First-principles data

formula; symmetry; theory; volume [Å³ per atom]; experiment
Co3Ti; P6_3/mmc; PET-OMat-S (machine-learned potential); 11.5; Co3Ti (Pm-3m): volume 11.80 Å³/atom (diffraction)
Cl3HgIIn2Pb; Cm; GGA-PBEsol; 29.6; -
Ba2HgP2; Cmc2_1; MACE-MPA-0 (machine-learned potential); 31.2; -
IrSbZr; P-42m; PET-OMat-S (machine-learned potential); 22.0; -
MoRuNiSi3; R3m; GGA-PBEsol; 14.5; -
Ti2FeIr2PdZn2; P-4m2; r²SCAN; 13.7; -
ordered Mo0.5W2.5Si; P-4m2; HSE; 14.7; -
orthorhombic AgInS2; -; r²SCAN; 24.7; volume 24.22 Å³/atom (diffraction)
RuPS; P21/c; HSE; 14.7; -
Co2NiAg; P4mm; EAM (force field); 12.8; -
Nb2IrSi2; P4/mbm; r2SCAN+SOC; 15.1; -
MgZnS2; Pnma; r2SCAN+D3(BJ)-ATM; 19.7; -